Computed values

Si$_3$Ge$_2$Sn in Imm2, -1% biaxial strain parallel to (001) / PET-OMat-S (machine-learned potential) / energy relative to the unstrained cell 1.666 meV/atom / mean in-plane stress, positive in tension -1.147 GPa
Pb2ZrNbO6 in P4/mmm, -0.75% uniaxial strain along [001] / DFT (PBE) / mean transverse strain 0.202 %
HfO2 in P42/nmc, -1% biaxial strain in the (110) plane / revPBE / energy relative to the unstrained cell 2.886 meV/atom / mean in-plane stress, positive in tension -3.864 GPa
Zn3P2 in Pn-3m / DFT (r2SCAN) / volume 18.0 Å³ per atom [lab value: Zn3P2 (P42/nmc): volume = 18.59 Å³/atom (diffraction)]
Al$_3$NPAs in P3m1, +2% (0001) biaxial strain, out-of-plane dimension fixed / DFT (r2SCAN) / lowest optical phonon at the zone centre (negative if imaginary) 89.09 cm⁻¹
AgLiCu$_2$Te$_2$ in P-3m1 / DFT (PBEsol) / calculated band gap 0.00 eV
Sr$_2$HfTiO$_6$ in Fm-3m / DFT (PBE) / volume 13.3 Å³ per atom
ZrNiSi$_2$ in Pmc2$_1$, +0.5% biaxial strain parallel to (100) / DFT (r2SCAN) / longest distance from Zr to its first shell of neighbours 3.104 Å / strain normal to the (100) plane -0.557 %
Cs₂LiSbCl₆ in P4/mmm, tetragonal, P4/mmm-type order, 67% pairs of dissimilar atoms / PET-OMat-S+D3(BJ) (machine-learned potential) / energy relative to the Fm-3m order 36.55 meV/atom
L12 Ni$_3$Fe in Pm-3m / MACE-MPA-0 (machine-learned potential) / shear modulus (Hill average) 103.2 GPa / Young's modulus (Hill average) 266.4 GPa / elastic constant C11 307.7 GPa / elastic constant C12 164.3 GPa / elastic constant C44 131.7 GPa [lab value: C11 = 250.8 GPa (rectangular parallelepiped resonance), C12 = 148 GPa (298 K), C44 = 124 GPa (298 K)]
CoAlO$_3$ in R-3, pressure: 6 GPa / DFT (PBEsol) / mean electron effective mass 1.72 electron masses
Sr2ZrPbO6 in P4/mmm, on the lattice of Ba2ZrPbO6 / DFT-LDA / lowest optical phonon at the zone centre (negative if imaginary) -171.4 cm⁻¹ / mean electronic relative permittivity 4.955 / long-wavelength refractive index (mean over directions) 2.226 / birefringence (extraordinary less ordinary index) -0.032
TiVO$_4$ in Cmmm / DFT (PBE) / density of states within about 0.2 eV of the Fermi level 0.483 states/eV per atom / spin polarisation near the Fermi level 99.63 % / largest spin moment on one atom 0.770 μB
Y$_3$Sc$_2$Al$_3$N$_8$ in Cm / PET-OMAD-S (machine-learned potential) / lowest optical phonon at the zone centre (negative if imaginary) 87.28 cm⁻¹
Cs$_2$Ge$_2$Cl$_3$I$_3$ in P-4m2 / DFT (PBE) / volume 37.7 Å³ per atom
CoNi$_3$Si$_8$ in Cmmm, +1% (001) biaxial strain, out-of-plane dimension fixed / DFT (PBEsol) / density of states within about 0.4 eV of the Fermi level 0.209 states/eV per atom / energy relative to the unstrained cell 3.044 meV/atom / mean in-plane stress, positive in tension 3.743 GPa
SbB$_3$N$_4$ in Pmm2 / DFT (r2SCAN) / density of states within about 0.2 eV of the Fermi level 0.202 states/eV per atom
Ta$_2$PAsS$_6$ in Cm / DFT-LDA / density of states within about 0.2 eV of the Fermi level 0.532 states/eV per atom
BiInSe3, sheet, +3.6% uniaxial strain in its plane, at right angles to a shortest lattice vector / DFT-LDA / ionization potential 6.08 eV
ordered HgSe$_{0.75}$Te$_{0.25}$ in P3m1 / DFT (PBE) / volume 32.3 Å³ per atom
1T-SnSe2 in P-3m1, -1.5% biaxial strain in the (0001) plane / PBE+D3(BJ) / lattice constant a 3.784 Å / lattice constant c 6.105 Å / density 6.069 g/cm³ / mean distance to the nearest neighbour 2.716 Å / shortest distance from Sn to its first shell of neighbours 2.716 Å / longest distance from Sn to its first shell of neighbours 2.716 Å [lab value: unstrained SnSe2 (P-3m1): a = 3.81, c = 6.14 Å (single crystal); unstrained SnSe2 (trigonal, P-3m1): density = 6.01 g/cm³]
W$_2$Mo$_2$SeTe$_7$ in Pm, -2% biaxial strain parallel to (001) / PBE+D3(BJ) / longest distance from W to its first shell of neighbours 2.801 Å / strain normal to the (001) plane 3.356 %
Ge in P6$_3$/mmc / PET-OMAD-S (machine-learned potential) / volume 18.4 Å³ per atom [lab value: Ge (Fd-3m): volume = 22.64 Å³/atom (298 K, diffraction)]
CaSe$_2$ in I4/mmm, uniaxial strain ε = +1% along [001] / PBE+D3(BJ) / lattice constant a 3.903 Å / lattice constant c 10.00 Å / density 4.318 g/cm³ / mean distance to the nearest neighbour 2.648 Å / shortest distance from Se to its first shell of neighbours 2.461 Å / longest distance from Se to its first shell of neighbours 2.461 Å